| crystal | space group | system | theory | remark | result | observed |
|---|---|---|---|---|---|---|
| LiFeC2O6 | R32 | -1.5% uniaxial strain along [0001] | DFT (PBE) | - | theoretical band-gap energy 0.50 eV | - |
| VS2 | - | 2D sheet | DFT (PBE) | - | formation enthalpy -0.90 eV atom⁻¹ | - |
| tetragonal perovskite PbVO3 | - | +0.75% biaxial strain in the (001) plane | DFT (PBEsol) | - | largest local spin magnetic moment μ_spin 0.888 μ_B; elastic strain energy 0.786 meV/atom; ⟨σ∥⟩ (tension positive) 1.158 GPa | - |
| Ag2LiScCl6 | Fm-3m | at 4.5 GPa | r2SCAN meta-GGA | - | lattice parameter a 9.404 Å; ρ 3.837 g/cm3; mean NN distance 2.518 Å; shortest Sc–neighbor distance in the first coordination shell 2.396 Å; maximum distance from Sc to its first-shell neighbors 2.396 Å; volume strain εV -9.435 % | - |
| Ba2ScTaO6 | Pmm2 | -1.5% uniaxial strain along [100] | DFT (PBEsol) | doubtful | hole conductivity effective mass (directional harmonic mean) 1.632 m₀ | - |
| ordered Sc0.5In0.5N | P4/mmm | at 4.5 GPa | SevenNet-0 (machine-learned potential) | without LO-TO splitting | maximum zone-center phonon frequency (no LO-TO splitting) 460 cm-1 | - |
| CoPSe3 | R-3 | - | DFT-LDA | doubtful: it includes the strain energy of another functional's geometry | formation enthalpy -0.20 eV atom⁻¹ | - |
| CaLaNi2S6 | Fm-3m | - | DFT (PBEsol) | - | lattice parameter a 8.949 Å; ρ 4.530 g/cm3; mean NN distance 2.422 Å | - |
| SnSi2O6 | C2 | -1.6% biaxial strain in the (001) plane | revTPSS | - | mean atomic volume 14.0 Å3/atom | - |
| alpha-cristobalite SiO2 | - | - | DFT (PBEsol) | - | lattice parameter a 5.045 Å; cell parameter along the c axis 7.035 Å; ρ 2.229 g/cm3; mean NN distance 1.620 Å; minimum pair distance r_min around Si sites 1.620 Å | a = 4.978, c = 6.948 Å (α-cristobalite), density 2.26 g/cm³ (cristobalite, X-ray density, phase in fly ash sintered at 1200 C, X-ray diffraction) |
| Mg3Al4 | C2/m | - | EAM (force field) | doubtful: it relaxed to a cell whose proportions differ from the given one's by over 8% | Hill-averaged shear modulus GH 19.53 GPa; Young's modulus (Voigt–Reuss–Hill average) 52.12 GPa | - |
| Ge2As2Te5 | P3m1 | - | DFT (PBEsol) | doubtful: it includes the strain energy of another functional's geometry | formation enthalpy 0.00 eV atom⁻¹ | - |
| KLaSi4 | Pmmm | - | DFT (PBEsol) | - | formation enthalpy -0.24 eV atom⁻¹ | - |
| Mn3OF5 | P-1 | +1.5% biaxial strain in the (001) plane | CHGNet 0.3.0 (machine-learned potential) | not the ground state | mean atomic volume 13.1 Å3/atom | - |
| LaYGa2O6 | P4/mmm | - | DFT (PBE) | - | electron effective mass m* 0.54 m₀ | - |
| cubic perovskite CaSnO3 | Pm-3m | - | rigid-ion Morse (force field) | - | mean atomic volume 12.9 Å3/atom | volume 12.28 Å³/atom (diffraction) |